Calculated properties

r2SCAN run on RbNbTe2 [P63/mmc] finished: calculated E_g^dir = 0.83 eV, calculated band gap including spin-orbit coupling = 0.68 eV
r2SCAN run on L12 TiPt3 finished: average surface energy γ_avg of the Wulff particle = 1.92 J m-2, ECS flatness = 1, elongation ratio of the Wulff shape = 1, particle sphericity from the Wulff construction = 0.90, energy of formation for a particle 5 nanometres in size = -0.676 eV atom⁻¹
r²SCAN, against HSE06's band edges run on Be4HgPo4Te [I-4], H in an interstitial position (H_{i}) finished: defect donor level below the conduction band edge = 1.39 eV, acceptor ionization energy = 0.45 eV, depth of the defect's deepest level from the nearer band edge = 0.45 eV, formation energy of interstitial H⁺ with the Fermi level at the valence band maximum = 1.32 eV
HSE06 with spin-orbit coupling run on BaSnAs2 [I-42d] finished: offset of the lowest direct bandgap above the fundamental bandgap (HSE06 hybrid functional with spin–orbit interaction) = 0.03 eV, E_g(HSE06) − E_g(HSE06+SOC) = 0.02 eV
r2SCAN run on (100)-oriented Zn6PdO8 surface [Fm-3m] finished: γ_surf = 0.94 J m-2
r²SCAN+U+rVV10 run on CdCl2-type NiO2 finished: G = 53 GPa, elastic modulus = 131 GPa
r²SCAN+rVV10 run on (20-21)-oriented Ba3SnO surface [P63/mmc] finished: γ_surf = 0.71 J m-2
r2SCAN run on Ca4La5Ge10 [Cmmm] finished: enthalpy of formation = -0.82 eV atom⁻¹
r2SCAN run on Ta4Co8Ga3Al [P4/mmm] finished: average energy of a set of vacancies = 1.77 eV
r2SCAN run on (10-14)-oriented Ba3Sr3In2Ir2O12 surface [R32] finished: γ_surf = 1.26 J m-2
r2SCAN run on Zr12Au4C9Bi6 [P31m] finished: ρ = 9.30 g/cm3, decomposition energy (negative if stable) = 65 meV atom⁻¹, cohesive energy E_c = 5.99 eV atom⁻¹, N(E_F) = 0.25 per eV per atom
r²SCAN+rVV10 run on Ge3I4Br2 [Fdd2] finished: enthalpy of formation = -0.34 eV atom⁻¹
HSE06, as a correction to r²SCAN+rVV10 run on (101)-oriented KInSe2 surface [C2/c], against: water (remark: a learned potential puts a cut that couldn't be used 0.11 J/m² lower) finished: ionization energy (HSE06) = 5.54 eV, EA (HSE06) = 3.00 eV
r2SCAN run on (111)-oriented Ti3Cu4Sn4 surface [I-42m] (remark: may be polar) finished: γ_surf = 1.39 J m-2
HSE06 run on Ga2SiO5 [C2/m] finished: calculated E_g^dir = 4.69 eV, ρ = 4.27 g/cm3
r²SCAN+rVV10 run on Cs2AgVTe4 [Fddd] finished: enthalpy of formation = -0.75 eV atom⁻¹
a hybrid's calculation of manganese's light (HSE06 ΔSCF on r²SCAN+U's structure, scaled to measurement) run on MgZn2S3 [Cmc21] finished: emission energy E_em of Mn²⁺ = 2.21 eV
r²SCAN+rVV10 run on Rb4NaVWO4F8 [Cm] finished: ρ = 4.65 g/cm3, decomposition energy (negative if stable) = -9 meV atom⁻¹, cohesive energy E_c = 4.86 eV atom⁻¹
r²SCAN+rVV10 run on Cr2TiO8 [P213] finished: enthalpy of formation = -2.15 eV atom⁻¹
PBEsol run on CaTi4Mo4Sn3B12 [P-3m1] finished: ρ = 6.40 g/cm3, decomposition energy (negative if stable) = 98 meV atom⁻¹, N(E_F) = 0.27 per eV per atom
HSE06 with spin-orbit coupling where it matters, at 300 K run on Ag2CdO4 [I41/amd] finished: electron density-of-states effective mass (HSE06) = 4.11 m₀
HSE06 run on Na3Sr2YW4Re2O24 [I-4] finished: volume per atom = 13.9 Å^3/atom
HSE06 run on BaSe2 [Pa-3] finished: calculated energy band gap = 2.77 eV
r²SCANh run on LiAcMg7Zn15N16 [P3m1] finished: enthalpy of formation = -0.35 eV atom⁻¹
r2SCAN run on Ba2InNbO6 [Fm-3m] finished: enthalpy of formation = -2.90 eV atom⁻¹
band alignment (HSE06, as a correction to r²SCAN+rVV10) run on (100)-oriented NaCl-type MnTe surface (remark: about 0.5 eV less on a face of like energy; a learned potential puts a cut that couldn't be used 0.05 J/m² lower) finished: HSE06 conduction band offset at the most stable surface relative to Si = 0.72 eV
r²SCAN+rVV10 run on BeGaAlSbAsTe [P3m1] finished: volume per atom = 24.6 Å^3/atom
r2SCAN run on (0001)-oriented CaCoSi2 surface [R-3m], alternative termination finished: γ_surf = 1.27 J m-2
r2SCAN run on YZr2N [Cmmm] finished: enthalpy of formation = -0.95 eV atom⁻¹
HSEsol run on Ca2Si3O8 [P21/c] finished: calculated energy band gap = 6.22 eV
r2SCAN run on LuY2CuO6 [Cmme] finished: volume per atom = 12.7 Å^3/atom
r2SCAN run on ScZr3N4 [Pm-3m], face: (5 1 1) finished: average surface energy γ_avg of the Wulff particle = 1.54 J m-2, surface area fraction of the dominant form on the equilibrium crystal shape = 100 %, ECS flatness = 1, elongation ratio of the Wulff shape = 1, particle sphericity from the Wulff construction = 0.81, energy of formation for a particle 5 nanometres in size = -1.854 eV atom⁻¹